Simulation summary

Q: What does HSE06 give for Ca$_{4}$OCl$_{6}$ in P6$_{3}$mc?
A: The enthalpy of formation is -2.66 eV atom⁻¹.

Task: estimate the r2SCAN+U result for barium manganese oxide (Ba$_{4}$Mn$_{3}$O$_{10}$) in Cmce.
Answer: enthalpy of formation -2.61 eV atom⁻¹

Task: estimate the revTPSS result for B2 nickel monoaluminide in Pm$\bar{3}$m.
Answer: enthalpy of formation -0.65 eV atom⁻¹
In experiments on it, the formation enthalpy is -120 kJ/mol, or -0.61 eV/atom (B2).

Task: estimate the r²SCAN result for the V-Mn-Fe compound V$_{8}$Mn$_{2}$Fe in C2/m.
Answer: enthalpy of formation -0.09 eV atom⁻¹

Q: What does r2SCAN+rVV10 give for hexagonal TaCsTe₃ in P6₃/mmc?
A: The enthalpy of formation is -0.74 eV atom⁻¹.

Task: estimate the r²SCAN result for cubic perovskite rubidium calcium hydride.
Answer: enthalpy of formation -0.50 eV atom⁻¹

Q: What does r2SCAN+rVV10 give for Rb$_{3}$TaTe$_{3}$Se in R3m?
A: The enthalpy of formation is -1.04 eV atom⁻¹.

Task: estimate the r²SCAN result for Ba2YTaO6 in I4/m.
Answer: enthalpy of formation -3.48 eV atom⁻¹

Q: What does r²SCAN give for V5Ge3 in I4/mcm?
A: The enthalpy of formation is -0.43 eV atom⁻¹.
As measured, it has a formation enthalpy of -331.8 kJ/mol (tetragonal, 298 K).

Q: What does r²SCAN give for the Ti-Ni-Cu compound TiNiCu in I4mm?
A: The enthalpy of formation is -0.31 eV atom⁻¹.

Q: What does r²SCAN give for the Sc-Pd-Zn compound Sc$_{4}$PdZn$_{3}$ in P4/mmm?
A: The enthalpy of formation is -0.54 eV atom⁻¹.

Q: What does r2SCAN+rVV10 give for spinel tricobalt tetraselenide?
A: The enthalpy of formation is -0.35 eV atom⁻¹.
When Co0.75Se (alloy, γ) is measured, the formation enthalpy is -71.4 kJ/mol (873 K result recalculated to 298 K with estimated heat capacity, isopiestic vapour pressure).

Task: estimate the r²SCAN result for the Hf-Mn-Al compound HfMnAl in Amm2.
Answer: enthalpy of formation -0.39 eV atom⁻¹

Task: estimate the r²SCAN result for V3MoO6 in R3.
Answer: enthalpy of formation -2.43 eV atom⁻¹

Task: estimate the r2SCAN+rVV10 result for AgGa(SeO$_{4}$)$_{2}$ in C2/m.
Answer: enthalpy of formation -0.94 eV atom⁻¹

Q: What does r²SCAN give for yttrium copper germanide (Y$_{2}$CuGe$_{4}$) in Amm2?
A: The enthalpy of formation is -0.62 eV atom⁻¹.

Q: What does r²SCAN give for the Er-Cr-Al compound ErCr$_{4}$Al$_{8}$ in I4/mmm?
A: The enthalpy of formation is -0.30 eV atom⁻¹.

Task: estimate the r²SCAN result for MgMn2S4 in I41/amd.
Answer: enthalpy of formation -1.09 eV atom⁻¹

Task: estimate the r2SCAN+U result for Ca2MnF6 in P-3m1.
Answer: enthalpy of formation -3.81 eV atom⁻¹

Q: What does r²SCAN give for lanthanum tantalum nitride (La$_{4}$TaN$_{5}$) in I4?
A: The enthalpy of formation is -1.50 eV atom⁻¹.

Task: estimate the r²SCAN result for hexagonal potassium antimonide.
Answer: enthalpy of formation -0.56 eV atom⁻¹
Measurements on it find a formation enthalpy of -0.47 eV/atom (298 K, thermochemical tables).

Task: estimate the r²SCAN result for Ti$_{6}$ON in P$\bar{3}$1c.
Answer: enthalpy of formation -1.30 eV atom⁻¹

Task: estimate the r²SCAN result for cadmium zinc sulfide (Cd$_{2}$ZnS$_{3}$) in Cmc2$_{1}$.
Answer: enthalpy of formation -0.87 eV atom⁻¹

Q: What does r²SCAN give for the Y-Zn-Ga compound Y$_{3}$Zn$_{2}$Ga$_{9}$ in Immm?
A: The enthalpy of formation is -0.50 eV atom⁻¹.

Q: What does r²SCAN give for lanthanum ruthenium germanide (LaRu$_{2}$Ge$_{2}$) in I4/mmm?
A: The enthalpy of formation is -0.74 eV atom⁻¹.

Task: estimate the r²SCAN result for Nb$_{2}$Se$_{2}$S in P2$_{1}$/m.
Answer: enthalpy of formation -1.09 eV atom⁻¹

Q: What does r2SCAN+U give for Li2NiF4 in P4122?
A: The enthalpy of formation is -2.80 eV atom⁻¹.

Task: estimate the r²SCAN result for calcium rhodium germanide (CaRh$_{2}$Ge$_{2}$) in I4/mmm.
Answer: enthalpy of formation -0.87 eV atom⁻¹

Task: estimate the r²SCAN result for orthorhombic Ti₂TbN in Cmmm.
Answer: enthalpy of formation -0.93 eV atom⁻¹

Q: What does r²SCAN give for titanium iron silicide (TiFeSi) in P$\bar{6}$2m?
A: The enthalpy of formation is -0.65 eV atom⁻¹.

Task: estimate the r²SCAN result for the Ta-Au compound TaAu in P4/mmm.
Answer: enthalpy of formation -0.04 eV atom⁻¹

Task: estimate the r²SCAN result for titanium tin oxide (Ti$_{2}$SnO$_{6}$) in P$\bar{3}$1m (no spin).
Answer: enthalpy of formation -2.79 eV atom⁻¹